{"compound": "rutile zinc fluoride", "space_group": "P42/mnm", "experiment": "a = 4.703, c = 3.134 Å (rutile)", "method": "B3LYP", "lattice parameter along the a axis [Å]": 4.772, "c lattice constant [Å]": 3.162}
{"compound": "A15 Zr3Au", "space_group": "Pm-3n", "method": "r2SCAN, corrected for spin-orbit coupling", "formation energy per atom [eV/atom]": -0.41}
{"compound": "CsCl-type YMg", "experiment": "formation enthalpy -25.3 kJ/mol, or -0.131 eV per atom (by calorimetry)", "method": "rVV10", "formation energy per atom [eV/atom]": -0.11}
{"compound": "Li3Al2", "space_group": "R-3m", "experiment": "a = 4.482, c = 14.18 Å (powder X-ray diffraction)", "method": "DFT-HSE06", "lattice parameter along the a axis [Å]": 4.436, "c lattice constant [Å]": 14.069}
{"compound": "ceria (CeO2)", "space_group": "Fm-3m", "experiment": "C44 60 GPa (fluorite, single crystal, 298 K)", "method": "AM05", "C33 [GPa]": 352, "C44 [GPa]": 57.1, "C66 [GPa]": 57.1}
{"compound": "tin selenohypodiphosphate", "space_group": "P21/c", "method": "HSE06, corrected for spin-orbit coupling", "formation energy per atom [eV/atom]": -0.27}
{"compound": "EuZnGeS4", "space_group": "Fddd", "experiment": "EuZnGeS4 (orthorhombic, Fdd2): band gap 2.26 eV (single crystal)", "method": "HSE06+D3", "theoretical electronic band gap [eV]": 0.89}
{"compound": "Eu3In2P4", "space_group": "Pnnm", "method": "optB88-vdW", "formation energy per atom [eV/atom]": -0.94}
{"compound": "spinel CuRh2S4", "experiment": "a = 9.79 Å (spinel)", "method": "revPBE", "lattice parameter along the a axis [Å]": 9.932}
{"compound": "tetragonal potassium superoxide", "space_group": "I4/mmm", "experiment": "formation enthalpy -284.9 kJ/mol (298.15 K)", "method": "DFT-r2SCAN", "formation energy per atom [eV/atom]": -0.95}
{"compound": "orthorhombic palladium disulfide", "experiment": "formation enthalpy -81 kJ/mol (298 K, thermochemical tables)", "method": "DFT-r2SCAN", "formation energy per atom [eV/atom]": -0.34}
{"compound": "CuAu-type NbIr", "experiment": "a = 2.85, c = 3.861 Å (diffraction)", "method": "RPBE", "lattice parameter along the a axis [Å]": 2.886, "c lattice constant [Å]": 3.907}
{"compound": "cubic calcium zirconate", "experiment": "volume 12.99 Å³/atom (diffraction)", "method": "rev-vdW-DF2", "volume per atom [A^3/atom]": 13.9}
{"compound": "Mg7Si4O14(OH)2", "space_group": "C2", "method": "DFT-HSE06", "remark": "in the model cell's axes, which needn't be the real crystal's", "C11 [GPa]": 259, "C12 [GPa]": 65.5, "C13 [GPa]": 87.0, "C33 [GPa]": 285, "C44 [GPa]": 89.5, "C66 [GPa]": 85.0}
{"compound": "tetragonal scheelite bismuth vanadate", "method": "DFT (LDA)", "electronic dielectric constant": 7.32}
{"compound": "antifluorite lithium selenide", "space_group": "Fm-3m", "experiment": "formation enthalpy -425.8 kJ/mol (electrochemistry and calorimetry)", "method": "MS2", "formation energy per atom [eV/atom]": -1.35}